DFT results

NiRu (R-3m)
functional: r2SCAN
density of states within about 0.2 eV of the Fermi level: 1.179 states/eV per atom
mean Fermi velocity: 4.070 10⁵ m/s

Na3As-type Rb3As (P6_3/mmc), (0001) biaxial strain, ε = -1%
functional: PBE+D4
remark: doubtful
density of states within about 0.2 eV of the Fermi level: 0.087 states/eV per atom

Cd3Mg (R-3m)
functional: PBEsol
density of states within about 0.2 eV of the Fermi level: 0.329 states/eV per atom
mean Fermi velocity: 10.97 10⁵ m/s

TiTaO4 (Cmmm), with the lattice vectors of TiVO4
functional: PBEsol
density of states within about 0.2 eV of the Fermi level: 0.511 states/eV per atom

Co4HfNbSi4 (Cmmm), +2.4% biaxial strain parallel to (010), zero out-of-plane strain
functional: LDA
density of states within about 0.2 eV of the Fermi level: 0.574 states/eV per atom
energy relative to the unstrained cell: 21.86 meV/atom
mean in-plane stress, positive in tension: 10.79 GPa

B2 NiAl (Pm-3m), +2% strain applied along the [111] axis
functional: PW91
density of states within about 0.2 eV of the Fermi level: 0.424 states/eV per atom
mean Fermi velocity: 6.963 10⁵ m/s
energy relative to the unstrained cell: 3.991 meV/atom
uniaxial stress, positive in tension: 5.111 GPa

B2 PtTi
functional: PBE
density of states within about 0.2 eV of the Fermi level: 1.463 states/eV per atom
mean Fermi velocity: 3.786 10⁵ m/s

MoIr (R-3m), (0001) biaxial strain, ε = +4.5%
functional: PBE
density of states within about 0.2 eV of the Fermi level: 0.924 states/eV per atom
mean Fermi velocity: 5.651 10⁵ m/s
energy relative to the unstrained cell: 105.3 meV/atom
mean in-plane stress, positive in tension: 22.81 GPa

BaCd4La (F-43m)
functional: PBE+D3(BJ)
density of states within about 0.2 eV of the Fermi level: 0.680 states/eV per atom

LaB6 (Pm-3m)
functional: PBE
density of states within about 0.2 eV of the Fermi level: 0.133 states/eV per atom

GePb3C4 (Pmm2)
functional: LDA
density of states within about 0.2 eV of the Fermi level: 0.331 states/eV per atom

CdCrSe2 (R3m), +2% axial strain along [11-20] at fixed cross-section
functional: PBEsol
density of states within about 0.2 eV of the Fermi level: 0.547 states/eV per atom
mean Fermi velocity: 2.871 10⁵ m/s
spin polarisation near the Fermi level: 100 %
largest spin moment on one atom: 3.595 μB
energy relative to the unstrained cell: 2.209 meV/atom
uniaxial stress, positive in tension: 1.404 GPa

FeCoB2 (Pmn2_1)
functional: LDA
density of states within about 0.2 eV of the Fermi level: 0.641 states/eV per atom
spin polarisation near the Fermi level: -66.69 %
largest spin moment on one atom: 1.119 μB

Co2Ag (I4/mmm), -3.6% biaxial strain in the (001) plane, other dimensions held
functional: PBEsol
density of states within about 0.2 eV of the Fermi level: 0.810 states/eV per atom
mean Fermi velocity: 3.718 10⁵ m/s
spin polarisation near the Fermi level: -58.05 %
largest spin moment on one atom: 1.516 μB
energy relative to the unstrained cell: 40.12 meV/atom
mean in-plane stress, positive in tension: -15.73 GPa

TiAu (Pm-3m), with the lattice vectors of TiPd
functional: PBE
density of states within about 0.2 eV of the Fermi level: 1.311 states/eV per atom
mean Fermi velocity: 2.833 10⁵ m/s
spin polarisation near the Fermi level: 23.45 %
largest spin moment on one atom: 0.447 μB
observed: unstrained TiAu (orthorhombic Pmma): ordered moment = 0.15 μB (for Ti, neutron diffraction)

NbWMoS6 (Cm), (100) biaxial strain, ε = +2%
functional: optB88-vdW
density of states within about 0.2 eV of the Fermi level: 0.332 states/eV per atom
energy relative to the unstrained cell: 5.183 meV/atom
mean in-plane stress, positive in tension: 2.114 GPa